DFT results

Within rev-vdW-DF2, zincblende cadmium selenide in No. 216 is found to have a formation energy of -0.6 eV/atom. Experimentally, CdSe (P63mc) has a formation enthalpy of -136.4 kJ/mol. Within BLYP, monoclinic lanthanum dititanate is found to have a calculated least direct gap of 3.02 eV. As measured, it has a band gap of 3.8 eV (monoclinic perovskite). Mg2Pb in Fm-3m was studied in LDA, where its longitudinal speed of sound equals 3.79 km/s, its transverse speed of sound equals 2.24 km/s and its Debye temperature equals 250 K. Experiment gives it a Debye temperature of 244 K. monoclinic zinc tungstate was studied in B3LYP, where its Debye temperature equals 322 K. Within LAK, PrAlO3 in R-3c is found to have a bulk modulus of 202 GPa. Within RPBE, ilmenite-type nickel titanate (remark: the highest of several in any direction) is found to have a LO phonon at Γ of 678 cm⁻¹. Within r2SCAN0, Ti3AlC2 in P63/mmc is found to have a Debye temperature of 848 K. As measured, Ti3AlC2 (P63/mmc) has a Debye temperature of 765 K (312 MAX phase, calorimetric). Within PBE+D3, zinc oxide is found to have a bulk modulus of 136 GPa. Experiment gives it a bulk modulus of 139.4 GPa (adiabatic). L12 Rh3Sc was studied in optB88-vdW, where its net magnetic moment equals 0.0 μB/atom. Within PET-OMAD, harmonic, on a structure that the potential relaxed and DFT didn't, t-sodium thioantimonate (remark: without LO-TO splitting) is found to have a highest zone-center phonon frequency of 380 cm-1. Within vdW-DF2, euclase (AlBeHO5Si) is found to have a bulk modulus of 141 GPa. As measured, it has a bulk modulus of 159 GPa (euclase, single crystal, isothermal, pressure derivative assumed 4, static compression). H3O6RbSe2 in No. 19 (using the r²SCAN-relaxed structure) was studied in G₀W₀@r2SCAN, where its calculated band gap equals 7.1 eV. Experiment gives it an optical gap of 4.84 eV (single crystal, 293 K, optical absorption edge). filled skutterudite CeFe4P12 in No. 204 was studied in RPBE, where its elastic constant C33 equals 332 GPa, its elastic constant C44 equals 123 GPa and its elastic constant C66 equals 123 GPa. Within DD-RSH-CAM with spin-orbit coupling, Ba2BiInS5 in No. 36 (r2SCAN+rVV10 optimized structure) is found to have a calculated least direct gap of 2.86 eV. gamma'-molybdenum monocarbide in No. 194 was studied in revPBE+D3, where its elastic constant C33 equals 496 GPa, its elastic constant C44 equals 205 GPa and its elastic constant C66 equals 177 GPa. ClMoNa3O4 in No. 129 (using the r²SCAN-relaxed structure) was studied in G₀W₀@r2SCAN, plus r2SCAN's shift by spin-orbit coupling, where its calculated band gap equals 7.6 eV. full-Heusler Fe2MnSi was studied in r²SCAN, where its lattice constant a equals 5.570 Å. In the lab, it shows a = 5.663 Å (L2_1 full Heusler, 300 K, powder XRD). Within HSE06, indium(I) iodide in No. 63 (r2SCAN+rVV10 optimized structure) is found to have a calculated band gap of 1.4 eV. Within rev-vdW-DF2, cubic trivanadium silicide is found to have a formation energy of -0.5 eV/atom. Experiment gives it a formation enthalpy of -150.7 kJ/mol (cubic). Within PET-OMat (a learned potential that was trained on PBE), at its own relaxed structure and not DFT's, cementite (Fe3C) in Pnma is found to have a formation energy of 0.1 eV/atom. Experiment gives Fe3C (Pnma) a formation enthalpy of 21 kJ/mol (298 K). Within r2SCAN0, rutile ruthenium dioxide is found to have a calculated band gap of 2.1 eV. In experiments on it, the band gap is 0 eV (a metal, no gap). Within r2SCAN+D3, lutetium in No. 194 is found to have a spin moment of Lu of 0.32 μB. Within LDA, K3GdF6 in P21/c is found to have a formation energy of -3.5 eV/atom. Within r2SCAN0, orthorhombic beryllium silicon nitride is found to have an isotropic shear modulus of 196 GPa, an isotropic Young's modulus of 466 GPa, an isotropic Poisson's ratio of 0.187, an elastic constant C11 of 552 GPa, an elastic constant C12 of 132 GPa and an elastic constant C13 of 85.3 GPa. zincblende beryllium sulfide (using the r²SCAN-relaxed structure) was studied in G₀W₀@PBE, where its calculated least direct gap equals 7.30 eV. Within revTPSS, Cu2Y in No. 74 is found to have a formation energy of -0.2 eV/atom. Within r2SCAN+D4, pyrite-type ruthenium disulfide in No. 205 is found to have a lattice constant a of 5.615 Å. In experiments on it, a = 5.58 Å (pyrite). Within r2SCAN0, spinel zinc manganite (remark: without LO-TO splitting) is found to have a highest zone-center phonon frequency of 716 cm-1. When it is measured, the highest zone-centre phonon is 679 cm⁻¹ (tetragonal spinel, ceramic, 300 K, micro-Raman scattering). Within HISS, Rb2CuVS4 in Fddd (on the r2SCAN+rVV10 structure) is found to have a calculated least direct gap of 2.92 eV. half-Heusler IrMnSn was studied in rev-vdW-DF2, where its volume equals 19 Å³/atom. Experiment gives IrMnSn (F-43m) a volume of 19.69 Å³/atom (diffraction). silver tungstate in No. 34 (at the HSE06 geometry) was studied in HSE06 with spin-orbit coupling, where its calculated least direct gap equals 3.32 eV. In the lab, it shows an optical gap of 3.22 eV (at an unstated temperature, on a commercial sample). Within B3LYP, PbFCl-type bismuth oxybromide (remark: it relaxed far from the starting structure) is found to have a formation energy of -1.1 eV/atom. Experiment gives it a formation enthalpy of -297 kJ/mol.